Compound	Theory	Volume [Å³ per atom]	lab value
rhombohedral potassium metaniobate	DFT-PBEsol	13	KNbO3 (P4mm): volume = 12.98 Å³/atom (diffraction)